DFT results

Experimentally, As4GaIn3 (alloy, F-43m) has a band gap of 0.57 eV (13 K, photoluminescence).
Q: What does HISS give for As4GaIn3 (space group Pmm2, No. 25)?
A: The calculated band gap E_g is 0.9 eV.

Q: What does PET-OMat-S (machine-learned potential) give for CoCu7 (space group Fm-3m) (remark: not the ground state)?
A: The arithmetic mean of the Voigt and Reuss shear moduli is 52.74 GPa, the E_Hill is 141.3 GPa, the elastic stiffness coefficient c11 is 182.5 GPa, the elastic stiffness coefficient c12 is 129.2 GPa, the elastic stiffness coefficient c44 is 83.09 GPa and the isotropic Poisson ratio (VRH) is 0.340.

Q: What does optB88-vdW give for AgBi2CuIn2 (space group F222, No. 22)?
A: The calculated band gap E_g is 0.0 eV.

Task: estimate the SevenNet-0 (machine-learned potential) result for HfInNiRh (space group F-43m, No. 216).
Answer: lowest Γ-point phonon frequency excluding acoustic modes (imaginary reported as negative) 64.63 1/cm

Task: estimate the MACE-MPA-0 (machine-learned potential) result for AuPd2Zn6 (space group P-62m, No. 189).
Answer: formation energy from the elements -0.3 eV atom⁻¹

Q: What does PBEsol+D3 give for AuBaCaSb (space group F-43m, No. 216)?
A: The electron effective mass is 0.12 m_e.

Task: estimate the PBEsol+SOC result for rhombohedral Sb (space group R-3m) (remark: doubtful: the k-mesh, or the interpolation on it, may be too coarse).
Answer: near-Fermi-level density of states (DOS, window half-width ≈ 0.2 eV) 0.069 states/eV per atom

Q: What does r²SCAN give for CoCu2In2 (space group P3m1, No. 156) (on the lattice of CoAu2In2) (remark: doubtful; without LO-TO splitting)?
A: The highest optical phonon frequency at Γ is 178 1/cm.

Task: estimate the PBEsol result for InNi5 (space group P-62m, No. 189).
Answer: formation energy from the elements 0.0 eV atom⁻¹

Q: What does BEEF-vdW give for HfLi2Se5Sr2 (space group C2/m, No. 12)?
A: The cell volume per atom is 25 A^3/atom.

Q: What does PBEsol give for ScTiZr6Cu4 (space group I4mm) (+1.2% biaxial strain in the (001) plane)?
A: The cell volume per atom is 18 A^3/atom.

Task: estimate the PET-OMat-S (machine-learned potential) result for CN3TaTi3 (space group P4mm, No. 99).
Answer: elastic stiffness coefficient c44 137.2 GPa, isotropic Poisson ratio (VRH) 0.251, longitudinal sound velocity v_l (polycrystalline) 7.950 km/s, shear sound speed (polycrystalline) 4.582 km/s and elastic Debye temperature θ_D 700.6 K